First-principles data

[DFT (PBEsol)] lead telluride in P6_3/mmc (remark: without LO-TO splitting): highest Γ-point phonon frequency = 108 cm-1; vs experiment: PbTe (Fm-3m): highest zone-centre phonon = 31.69 cm⁻¹ (300 K, zone-centre TO phonon)
[r2SCAN+D3(BJ)] titanium tin selenide TiSnSe4 in C2/m, -1.2% biaxial strain in the (100) plane: average DOS within approximately ±0.2 eV of the Fermi level = 0.245 states/eV per atom, E_strain = 2.020 meV/atom, average in-plane stress (tensile positive) = -1.173 GPa
[r2SCAN+SOC] Pb4Cd2Se5Te in P-3m1: volume = 28.0 Å³ per atom
[hybrid DFT (HSE06)] Ti4AuSiN2 in P-6m2: lowest optical phonon frequency at Γ (imaginary shown as negative) = 83.51 cm-1